First-principles data

compound; space group; method; calculated electronic band gap [eV]; measured
magnesium telluride; R-3m; HSE06 hybrid DFT; 2.83; MgTe (F-43m): band gap = 3.67 eV (2 K)
C10H16N2O7; P1; r2SCAN+rVV10; 3.33; -